{"compound": "CaZnNI", "space_group": "R3m", "method": "PBE", "formation energy [eV/atom]": -0.56}
{"compound": "rhombohedral In6Te", "space_group": "R-3m, No. 166", "method": "r2SCAN+rVV10", "remark": "doubtful: it includes the strain energy of another functional's geometry", "formation energy [eV/atom]": 0.01}
{"compound": "monoclinic Pt3Al4", "space_group": "C2/m, No. 12", "method": "LAK", "remark": "doubtful: it includes the strain energy of another functional's geometry", "formation energy [eV/atom]": -0.76}
{"compound": "orthorhombic MgHgSeTe", "space_group": "Pmm2, No. 25", "method": "r²SCAN", "formation energy [eV/atom]": -0.71}
{"compound": "triclinic LiMn2Ge3O9", "space_group": "P-1, No. 2", "method": "PBE+U", "formation energy [eV/atom]": -2.12}
{"compound": "Au5Ag6Sb3", "space_group": "P3m1", "method": "SevenNet-0 (machine-learned potential)", "formation energy [eV/atom]": 0.10}
{"compound": "Na2NbNO6", "space_group": "R32", "method": "PBE", "remark": "doubtful: it includes the strain energy of another functional's geometry", "formation energy [eV/atom]": -1.38}
{"compound": "cubic BaZrO3", "space_group": "Pm-3m", "system": "started as Amm2", "method": "LDA", "formation energy [eV/atom]": -3.68, "measured": "formation enthalpy = -1780 kJ/mol (298 K, Barin's thermochemical tables)"}
{"compound": "KBaF3", "space_group": "Pm-3m", "method": "r²SCAN", "formation energy [eV/atom]": -3.17}
{"compound": "ZrTiS3Se", "space_group": "P3m1", "method": "r2SCAN+D3(BJ)", "formation energy [eV/atom]": -1.61}
{"compound": "hexagonal WNbAlN3", "space_group": "P-62m, No. 189", "method": "PBEsol", "remark": "doubtful: it includes the strain energy of another functional's geometry", "formation energy [eV/atom]": -0.78}
{"compound": "Sn5SSeTe3", "space_group": "I4mm", "method": "LDA", "formation energy [eV/atom]": -0.38}